At the PET-OMat-S (machine-learned potential) level, PtAg8 [I4/mmm] shows a bulk elastic modulus of 96 GPa.

According to r²SCAN+D3(BJ), Ag2CuAl4 [No. 44] has a DOS within ~0.2 eV of E_F of 0.328 states/eV per atom.

At the vdW-DF-C09 level, Sr2CuO3 [No. 71] shows a DOS within ~0.4 eV of E_F of 0.127 states/eV per atom.

According to r²SCAN+rVV10, a (10-10)-oriented Ca2MgRh3 surface [No. 194] (film thickness 14.2 Å) has a work function φ of 3.04 eV.

According to r²SCAN+SOC, a neutral Au monovacancy (next to 7 Au, 3 In and 2 Pd) in PdAu4In [No. 12] (36-atom host supercell, chemical potentials taken from the elemental phases) (remark: doubtful: it includes the strain energy of another functional's geometry) has a ΔE_f of 0.47 eV.

At the MS1 level, a neutral Ni monovacancy in inverse spinel NiMn2O4 [No. 74] (28 atoms/cell) shows a total spin moment per cell of 0.000 Bohr magnetons and a largest atomic spin magnetic moment of 4.204 Bohr magnetons.

According to WC, a neutral Br vacancy (site 2 of 3) in Na3VBr6 [C2] (30-atom cell, from the pure elements) (remark: doubtful: it includes the strain energy of another functional's geometry) has a ΔE_f of 1.96 eV.

According to PET-OMat-S (machine-learned potential), Sn5GeSi5C [No. 8] has an E_f of 0.31 eV per atom.

At the DFT-r2SCAN level, a (1 1 0)-oriented Pd8AuIn2 surface [No. 12] (film thickness 7.7 Å) shows a work function φ of 4.60 eV.

At the DFT-r2SCAN level, the (110) surface of GdPtSi [I41md] (5.8 Å film) shows a DOS within ~0.2 eV of E_F of 0.609 states/eV per atom, a spin polarization near the Fermi level of -9.77 % and a largest atomic spin magnetic moment of 6.851 Bohr magnetons.

At the DFT-PBEsol level, SrPdIn4 [No. 11] (remark: doubtful: it relaxed to a cell whose proportions differ from the given one's by over 8%) shows a DOS within ~0.4 eV of E_F of 0.386 states/eV per atom.

At the DFT-PBEsol level, Ni incorporated on the Ti sublattice in n = 2 Ruddlesden–Popper Sr3Ti2O7 (1 of 4 replaced) shows a calculated widest band gap in the vicinity of the Fermi level of 0.373 eV and a calculated E_gap (HOMO-LUMO) of 0.363 eV. As measured, undoped Sr3Ti2O7 (I4/mmm) has a band gap of 3.44 eV (powder, 295 K, diffuse reflectance).

According to DFT-r2SCAN, Fe substituting for Ru in Ru2Ni3PtAl6 [P4/mmm] (1 in 8) has a length of lattice vector a of 2.999 Å, a length of lattice vector c of 16.93 Å, a mean dopant-site bond length (CN = 14) of 2.687 Å and a change in cell volume per atom of -0.601 %.

At the OFR2 level, SrRhPdP2 [No. 119] (remark: doubtful: it includes the strain energy of another functional's geometry) shows an E_f of -0.84 eV per atom.

At the DFT-r2SCAN level, Fe2Co3Pd3 [No. 2] (remark: doubtful: it relaxed to a cell whose proportions differ from the given one's by over 8%) shows a volume of 13.0 Å³/atom.

According to DFT (LDA), the (10-11) surface of Ta10Ge7 [P-31m] (8.4 Å film) has a calculated energy band gap of 0.00 eV.

At the DFT-PBEsol level, neutral Ar in an interstitial position in Ag12Zn3Sn [No. 123] (32 atoms/cell) shows a DOS within ~0.4 eV of E_F of 0.276 states/eV per atom.

According to DFT-PBEsol, a (1 1 0)-oriented Heusler GdCu2In surface (film thickness 9.3 Å) has a work function φ of 3.50 eV.

At the DFT (LDA) level, Si incorporated on the Sn sublattice in Ag2Sn [No. 12] (1 of 12 replaced) (remark: doubtful: it includes the strain energy of another functional's geometry) shows a substitution energy E_sub of 0.60 eV.

According to DFT-r2SCAN, TaNb3As4Se4 [No. 5] has a calculated energy band gap of 0.00 eV.

According to DFT-PBEsol, a neutral Sb-on-Rh antisite in VRhSb [No. 216] (24 atoms/cell) has a DOS within ~0.4 eV of E_F of 0.967 states/eV per atom, a spin polarization near the Fermi level of 63.20 %, a total spin moment per cell of 12 Bohr magnetons and a largest atomic spin magnetic moment of 1.492 Bohr magnetons.

According to TM, MnPdAl2 [P4/mmm] (remark: doubtful: it includes the strain energy of another functional's geometry) has an E_f of -0.57 eV per atom.

According to DFT-PBEsol, MnGaGe [No. 139] has a length of lattice vector a of 3.882 Å, a length of lattice vector c of 11.48 Å, a ρ of 7.578 g/cm3, a nearest-neighbor distance averaged over all atoms of 2.490 Å and a minimum nearest-neighbour distance of 2.478 Å.

According to TPSS, Ta4Re3Ir [Pmmm] (remark: doubtful: it includes the strain energy of another functional's geometry) has an E_f of -0.39 eV per atom.